Calculated properties

At the r2SCAN+U level, LaCe(AsO4)2 (I-4m2) shows a volume of 14.8 Å³/atom.
According to r2SCAN+rVV10, C14H15ClN2OPd (P-1) has a volume of 10.1 Å³/atom.
At the r2SCAN+rVV10 level, K3LaU2Te6 (C2/m) shows a volume of 37.4 Å³/atom.
According to r2SCAN+U, K2LiPuBr6 (P21/c) has a volume of 32.2 Å³/atom.
At the r2SCAN meta-GGA level, Sr3Fe2Cu2As4 (P2/c) shows a volume of 21.9 Å³/atom.
At the r2SCAN meta-GGA level, Ti8Ga2C3N3 (P-3m1) shows a volume of 11.5 Å³/atom.
According to r2SCAN meta-GGA, SnTe3O8 (Ia-3) has a volume of 14.9 Å³/atom. Measurements on it find a volume of 14.42 Å³/atom (diffraction).
According to r2SCAN meta-GGA, V5Ge (Cmmm) has a volume of 13.4 Å³/atom.